Simulation summary

zircon-type ScPO4 [I41/amd, No. 141], (001)-plane biaxial strain: +1%; PET-OMat-S (machine-learned potential); cell volume per atom: 11.0 Å³ per atom [expt.: unstrained ScPO4 (I41/amd): volume 10.43 Å³/atom (diffraction)]
PdTe2 [P-3m1], -2% biaxial strain in the (0001) plane; DFT (PBEsol); unit-cell edge length a: 3.958 Å; unit cell dimension c: 5.198 Å; density: 8.515 g/cc; mean distance to the closest neighbouring atom: 2.683 Å; shortest Pd–X distance (X in the first shell): 2.683 Å; distance from Pd to its farthest first-shell neighbor: 2.683 Å [expt.: unstrained PdTe2 (Cd(OH)2 (C6) type, P-3m1): a = 4.028 Å; unstrained PdTe2 (CdI2 type, P-3m1): density 8.29 g/cm³ (polycrystal)]
VInSr2S6 [Pmm2, No. 25]; DFT (PBEsol); E_form: -1.18 eV atom⁻¹
orthorhombic YLaO3 [Pnma, No. 62]; DFT (PBEsol) (remark: doubtful); directional harmonic mean hole mass ⟨1/mh*⟩⁻¹: 1.696 m_e
NbMg14Ca [P-6m2, No. 187]; DFT-LDA; cell volume per atom: 21.7 Å³ per atom
CrInO3 [R3c, No. 161], (11-20)-plane biaxial strain: +2%; DFT-LDA; maximum spin magnetic moment on a single atom: 3.033 μ_B [expt.: unstrained CrInO3 (Pnma): ordered moment 2.5 μB (for Cr, 1.5 K, neutron powder diffraction)]
AgAu2N [P4/mmm]; DFT (PBE); lowest zone-center optical phonon frequency (negative if imaginary): -33.31 cm⁻¹
Al2Ga3P2Sb3 [Imm2, No. 44]; DFT (r2SCAN); directional harmonic mean hole mass ⟨1/mh*⟩⁻¹: 0.188 m_e
Ta2SrBaO6 [P4/mmm, No. 123]; DFT (PBE); E_form: -2.87 eV atom⁻¹
CdSiAs2 [R3m], -1.2% biaxial strain in the (0001) plane; DFT (PBEsol); cell volume per atom: 24.1 Å³ per atom
Mo2Gd2O7 [Fd-3m, No. 227], uniaxial strain ∥ [001]: +0.5%; DFT (PBEsol); cell volume per atom: 12.4 Å³ per atom
Hf2N [P42/mnm, No. 136], under 16 GPa; DFT (r2SCAN); N(E) within ~0.2 eV of EF: 0.375 states/eV per atom
Bi2Ba [Cmcm, No. 63]; DFT (r2SCAN); E_form: -0.76 eV atom⁻¹
Sn3GeO8 [P2, No. 3], uniaxial strain ∥ [010]: +1%; DFT (PBEsol); E_strained − E_unstrained: 0.593 meV/atom; axial stress under uniaxial loading (tensile positive): 1.896 GPa
hexagonal H2CdO2, (0001)-plane biaxial strain: -0.8%; PBE+D3(BJ); cell volume per atom: 9.9 Å³ per atom [expt.: unstrained H2CdO2 (Cm): volume 9.85 Å³/atom (diffraction)]
SrHg2As2 [I4/mmm]; DFT (PBE); N(E) within ~0.2 eV of EF: 0.401 states/eV per atom